FeTiSiO<sub>5</sub> [No. 15] / r²SCAN+U / net spin moment: 0.00 Bohr magnetons per atom
NaLiCoS<sub>2</sub> [No. 156] / r²SCAN+rVV10 / cell volume per atom: 17.4 Å3/atom
Mg4Rh7As6 [Im-3m] / GGA-PBE / formation energy from the elements: -0.64 eV atom⁻¹
Ti<sub>3</sub>Ni<sub>3</sub>BP<sub>2</sub> [No. 189] / r²SCAN / formation energy from the elements: -0.95 eV atom⁻¹
CsSbP<sub>2</sub>S<sub>6</sub> [No. 4] / GGA-PBE / formation energy from the elements: -0.51 eV atom⁻¹
Pb2AuBr3F2 [Cmcm] / r²SCAN+rVV10 / calculated bandgap: 1.46 eV
Ca2NiH6 [Fm-3m] / r²SCAN / maximum on-site magnetic moment: 0.94 μ_B / volume magnetization μ<sub>0M</sub>: 0.00 T / magnitude of the spin polarization at the Fermi level: 0.0 % / min(E<sub>non</sub>-FM) − E<sub>FM</sub>: -170 meV per magnetic atom
Ga<sub>2</sub>HfCl<sub>6</sub> [No. 225] / HSE / calculated direct gap E<sub>g</sub>^dir: 4.83 eV
KMn3O6 [P21/m] / r²SCAN / cell volume per atom: 14.4 Å3/atom
NaCuCr<sub>2</sub>S<sub>4</sub> [No. 46] / r²SCAN / maximum on-site magnetic moment: 2.85 μ_B / volume magnetization μ<sub>0M</sub>: 0.52 T / min(E<sub>non</sub>-FM) − E<sub>FM</sub>: 5.7 meV per magnetic atom
Na<sub>7</sub>Bi<sub>3</sub>O<sub>10</sub> [No. 2] / r²SCAN / cell volume per atom: 13.2 Å3/atom
Cs3Na2Br5 [Pmmm] / r²SCAN / net spin moment: 0.00 Bohr magnetons per atom
NaBF4 [I-4] / r²SCAN / formation energy from the elements: -3.11 eV atom⁻¹; vs experiment: NaBF4 (Cmcm): formation enthalpy = -1844.7 kJ/mol (298 K)
vanadium(III) oxyfluoride [No. 14] / r²SCAN / maximum on-site magnetic moment: 1.53 μ_B / volume magnetization μ<sub>0M</sub>: 0.00 T / min(E<sub>non</sub>-FM) − E<sub>FM</sub>: -17 meV per magnetic atom
Cs<sub>2</sub>PdPb<sub>5</sub> [No. 140] / r²SCAN+rVV10 / formation energy from the elements: -0.25 eV atom⁻¹
CaZn<sub>2</sub>Sb<sub>2</sub> [No. 164] / r²SCAN / density: 5.40 g/cm3 / energy above the convex hull of competing phases: -51 meV/atom / cohesive energy: 2.59 eV atom⁻¹
hafnium disulfide [No. 186] / r²SCAN / high-frequency dielectric constant ε<sub>∞</sub> (r2SCAN): 7.31; vs experiment: HfS2 (P-3m1): electronic permittivity = 6.2 (in the basal plane, infrared reflectivity)
LiMgNi3Ga [P63mc], no spin / r²SCAN+rVV10 / formation energy from the elements: -0.23 eV atom⁻¹
bismuth selenoiodide [No. 62] / r²SCAN+D3 / cell volume per atom: 33.2 Å3/atom; vs experiment: volume = 32.34 Å³/atom (293 K, diffraction)
Cs<sub>4</sub>Hf<sub>3</sub>Se<sub>14</sub> [No. 15] / HSE / calculated bandgap: 2.48 eV
Ba<sub>3</sub>Nb<sub>4</sub>O<sub>12</sub> [No. 123] / r²SCAN / net spin moment: 0.00 Bohr magnetons per atom
KCu3O2(AsO4)2 [C2/m] / r²SCAN / density: 4.25 g/cm3 / energy above the convex hull of competing phases: 102 meV/atom / cohesive energy: 3.93 eV atom⁻¹
NaAu<sub>3</sub>Se<sub>2</sub> [No. 164] / r²SCAN / net spin moment: 0.00 Bohr magnetons per atom
hafnium dinitride [No. 194] / an optimally tuned hybrid (PBE-based, with a spin-orbit correction) / calculated E<sub>g</sub>^dir − E<sub>g</sub> (optimally tuned hybrid): 0.02 eV
CsAs<sub>3</sub>F<sub>10</sub> [No. 11] / r²SCAN / cell volume per atom: 18.4 Å3/atom
lithium oxide [No. 85] / HSE / calculated bandgap: 6.27 eV; vs experiment: Li2O (Fm-3m): band gap = 8.0 eV
calcium bromide [No. 164] / GGA-PBE / density: 2.90 g/cm3 / energy above the convex hull of competing phases: -1210 meV/atom / cohesive energy: 3.63 eV atom⁻¹; vs experiment: CaBr2 (Pnnm): density = 3.35 g/cm³ (298 K), cohesive energy = 3.76 eV per atom (heats of formation)
Zr<sub>2</sub>Be<sub>2</sub>Te [No. 166] / rev-vdW-DF2 / cell volume per atom: 17.7 Å3/atom
BaWF<sub>6</sub> [No. 12] / r²SCAN+U (remark: the magnetic order is undecided) / net spin moment: 0.25 Bohr magnetons per atom
NaCa<sub>2</sub>AuO<sub>4</sub> [No. 83] / r²SCAN / density: 5.58 g/cm3 / cohesive energy: 4.48 eV atom⁻¹
PtBi<sub>4</sub> [No. 125] / r²SCAN+rVV10 / formation energy from the elements: -0.07 eV atom⁻¹
Nb<sub>3</sub>Mn<sub>10</sub>Fe<sub>2</sub>B<sub>4</sub> [No. 71] / r²SCAN / cell volume per atom: 12.8 Å3/atom